First-principles data

With sX-LDA, we obtain for CsLiTeBr4Cl2 [C2] (at 8 GPa) a calculated band gap of 2.47 eV.
Calculations on Sb2AsS2 [C2/m] (+1.5% biaxial strain in the (100) plane) with optPBE-vdW yield a calculated band gap of 0.38 eV.
Calculations on Sr₂HfPtO₆ [Fm-3m, no. 225] (at 10 GPa) with DFT-HSE06 yield a calculated band gap of 3.99 eV.
Calculations on Pt3AgIn2 [P4/mmm] with DFT-HSE06 yield a calculated band gap of 0.00 eV.
With DFT-PBEsol, we obtain for PuNTe [P4/nmm] (+3% biaxial strain in the (001) plane) a calculated band gap of 0.00 eV.
Calculations on Ta₂Pt [I4/mmm, no. 139] with DFT-HSE06 yield a calculated band gap of 0.00 eV.
Calculations on Cd₂HgS₂Te [Cm, no. 8] (at 1 GPa) with DFT-HSE06 yield a calculated band gap of 0.95 eV.
Calculations on cubic double perovskite Sr₂NiWO₆ with HSEsol yield a calculated band gap of 3.73 eV. Experimentally, Sr2NiWO6 (I4/m) has a band gap of 3.3 eV (powder, UV-vis diffuse reflectance).